DFT results

Formula  Symmetry  System  Method  Remark  Result  expt.
MgBeC₄  Cmmm  -  DFT (PBEsol)  without LO-TO splitting  highest optical phonon frequency at Γ 1956 1/cm  -
YGaF₆  Fm3̄m  +2% biaxial strain in the (001) plane  r2SCAN meta-GGA  -  volume 17 A^3/atom  -
davemaoite (calcium metasilicate)  Pm3̄m  -  HSE06 hybrid DFT  -  volume 9 A^3/atom  CaSiO3 (P-1): volume = 12.56 Å³/atom (diffraction)
PbSn2S2Se  Cmc21  -  r2SCAN meta-GGA  -  frequency of the lowest Γ-point optical mode (negative values denote imaginary frequencies) 30.43 1/cm  -
ZrSn₃S₆Se₂  C2/m  -  PET-OMat-S (machine-learned potential)  -  volume 25 A^3/atom  -
FeBe₃  P4/mmm  -1.6% uniaxial strain along [110]  r2SCAN meta-GGA  not the ground state  net spin moment 0.0 μ_B/atom  -
iron(III) tantalate  I4̄m2  -  r2SCAN+rVV10  -  max. atomic spin moment ms 3.946 μ_B  FeTaO4 (P42/mnm): ordered moment = 2.96 μB (for Fe, 77 K)
LaAgTe  P4/nmm  -  DFT (PBEsol)  -  incompressibility 58 GPa  -
La₂LuZr₃Ga₄  C222  -  DFT (PBEsol)  -  volume 23 A^3/atom  -
La₂IrPd  Amm2  -  DFT (PBEsol)  -  electrical resistivity at 300 K 22 μΩ-cm  -
Ca₃NF₃  P2₁/m  -  r2SCAN meta-GGA  without LO-TO splitting  highest optical phonon frequency at Γ 511 1/cm  -
LiIrBiAsO₆  R3  -  DFT (PBEsol)  -  Voigt–Reuss–Hill shear modulus 44.70 GPa; E_VRH 115.8 GPa; elastic constant C11 240.6 GPa; elastic constant C12 117.4 GPa; elastic constant C13 57.08 GPa; elastic constant C33 77.89 GPa  -